First-principles data

Crystal, Space group, System, Method, Remark, Result, observed
Mg2Ni3O8, "C2/m, monoclinic", -, r2SCAN+U, -, calculated energy gap 1.39 eV, -
Pb2O3, "R3c, rhombohedral", -, HSE06 hybrid DFT, -, calculated min. direct gap 1.88 eV; calculated band gap with SOC 1.19 eV; density ρ 10.08 g/cc; decomposition energy (negative if stable) 76 meV/atom, "Pb2O3 (monoclinic, P21/c): density 10.05 g/cm³"
Mg3WN4, Pmn21, -, HSE06 hybrid DFT, -, calculated energy gap 4.85 eV, -
CsAlTh2Ti2O10, "P21/c, monoclinic", -, HSE06 hybrid DFT, -, calculated min. direct gap 4.80 eV, -
Cs17LiPr18S36, P3m1, -, HSEsol, -, density ρ 4.47 g/cc; decomposition energy (negative if stable) 7 meV/atom, -
Zr27O11, "P321, trigonal", -, r2SCAN meta-GGA, -, heat of formation -1.67 eV per atom, -
HfTi2Os, "Fm-3m, cubic", -, r2SCAN meta-GGA, -, V/N 16.7 Å³/atom, -
PbO, "Pcca, orthorhombic", -, r2SCAN+rVV10, -, V/N 18.9 Å³/atom, PbO (P4/nmm): volume 19.64 Å³/atom (diffraction)
Co2TlAs2, "I4/mmm, tetragonal", -, r2SCAN meta-GGA, -, heat of formation -0.09 eV per atom, -
Na2CaP2O7, "P-1, triclinic", -, r2SCAN meta-GGA, -, density ρ 2.74 g/cc; decomposition energy (negative if stable) 1 meV/atom; atomization energy per atom 5.26 eV per atom, -
CaAlTaO5, "C2/c, monoclinic", -, HSE06 hybrid DFT, -, V/N 12.7 Å³/atom, "CaAlTaO5 (P21/c): volume 12.47 Å³/atom (170 K, diffraction)"
Bi3SbSe6, "P21/m, monoclinic", -, HSE06 hybrid DFT, -, calculated energy gap 1.15 eV, -
TiCoSi, "Pnma, orthorhombic", -, DFT (PBEsol), -, modulus of rigidity 109 GPa; Young's modulus 277 GPa, -
NdRhO3, Pnma, (100) surface, "HSE06, as a correction to r2SCAN+rVV10", about 1.4 eV less on a face of like energy; 4f levels left out, "HSE06 depth of the valence band maximum below the vacuum level 5.34 eV; E_vac − E_CBM (HSE06, most stable face) 2.70 eV", -
rock-salt BaSe, Fm-3m, K on Ba's site, "the study of a defect (r2SCAN, along one configuration coordinate)", -, room-temperature linewidth of the acceptor emission band 0.34 eV; HR factor of the defect 24.7, -
SrSi8As3, "C2/m, monoclinic", -, r2SCAN meta-GGA, -, heat of formation -0.18 eV per atom, -